DFT results

According to r2SCAN, CaCoMnGe2 (space group I-4m2, #119) (remark: doubtful) has a softest optical mode frequency at q = 0 (negative if unstable) of 118.5 cm^-1. At the r2SCAN level, InSbS4 (space group C2/m, #12) shows a calculated E_g^dir of 1.035 eV. At the r2SCAN level, FeCo4Ni (space group P3m1, #156) shows a formation energy per atom of 0.0 eV per atom. According to r2SCAN, MgBeGe2As4 (space group I-4, #82) has a calculated E_g^dir of 1.130 eV. According to PET-OMAD-S (machine-learned potential), MgCdHg2Se4 (space group I-42m, #121) has a formation energy per atom of -0.5 eV per atom. At the PBEsol level, PdNi3Ge2 (space group P4mm, #99) shows a softest optical mode frequency at q = 0 (negative if unstable) of 93.34 cm^-1, a phonon-limited in-plane resistivity ρ_ab at room temperature of 15.16 μΩ-cm, a phonon-induced electrical resistivity in the c direction at room temperature of 18.92 μΩ-cm, a λ of 0.145 and a mean free path of electrons at room temperature of 18.60 nm. According to HSE06, Ir2InGe (space group P4/mmm) has a formation energy per atom of -0.2 eV per atom. At the HSE06 level, Mg2Si3GeO10 (space group P-1, #2) shows a calculated E_g^dir of 6.631 eV. At the LDA level, 1T-TiSe2 shows a density of states within about 0.2 eV of the Fermi energy of 0.342 states/eV per atom and an average Fermi velocity of 4.445 10⁵ m/s. According to r2SCAN, InAsO4 (space group Cmcm, #63) has a lattice thermal conductivity at room temperature, averaged over x, y and z of 10.24 W m-1 K-1 and an average κ_L at room temperature (isotopically pure) of 10.25 W m-1 K-1. At the HSE06 level, Sr2Sc2O5 (space group C2/m, #12) shows a calculated energy gap of 4.9 eV. At the EAM (force field) level, TiPtAuCu (space group I-4m2, #119) shows a bulk modulus B_0 of 169 GPa. According to SevenNet-l3i5 (machine-learned potential), Gd2In (space group P63/mmc, #194) has a softest optical mode frequency at q = 0 (negative if unstable) of 33.96 cm^-1. At the HSE06 level, Cu2ZnGeTeSe3 (space group P1, #1) shows a hole conductivity effective mass (directional harmonic mean) of 0.265 m_0 and an E_mix (ref. Cu2ZnGeTe4 and Cu2ZnGeSe4, both I-4) of 12.21 meV/atom. According to r2SCAN, Be2Zn2SeTe3 (space group Cm, #8) has a V/N of 24 A^3/atom. At the PBEsol level, Hf2SiO (space group P63/mmc, #194) shows a density of states within about 0.2 eV of the Fermi energy of 0.279 states/eV per atom, a Hill shear modulus of 87.89 GPa, an isotropic Young's modulus in the Voigt–Reuss–Hill (VRH) scheme of 226.4 GPa, a C11 of 270.7 GPa, a C12 of 107.9 GPa and a C13 of 143.2 GPa. At the N12 level, Hf2SnSb3 (space group P-4m2, #115) (remark: without LO-TO splitting) shows a top zone-centre optical mode of 213 cm^-1. At the PET-OMat-S (machine-learned potential) level, KPt2As2 (space group I4/mmm, #139) shows a softest optical mode frequency at q = 0 (negative if unstable) of -57.90 cm^-1. At the HSE06 level, Mn2PtGe (space group P4/mmm, #123) (remark: without LO-TO splitting) shows a top zone-centre optical mode of 234 cm^-1. At the TM level, CsCdInBr2Cl4 (space group C2, #5) shows a V/N of 35 A^3/atom. At the r²SCAN+D3(BJ) level, MgRh5 (space group R32, #155) (at a pressure of 3 GPa) shows a density of states within about 0.2 eV of the Fermi energy of 1.325 states/eV per atom. According to HSE12s, Al5C3N (space group P63mc, #186) has a calculated energy gap of 1.6 eV. In experiments on Al5C3N (alloy, P63/mmc), the band gap is 2.2 eV. At the rVV10 level, ZrVS3Te (space group P3m1) shows a V/N of 23 A^3/atom. According to GFN1-xTB (tight binding), Ti3N (space group P6322, #182) (remark: without LO-TO splitting) has a top zone-centre optical mode of 348 cm^-1.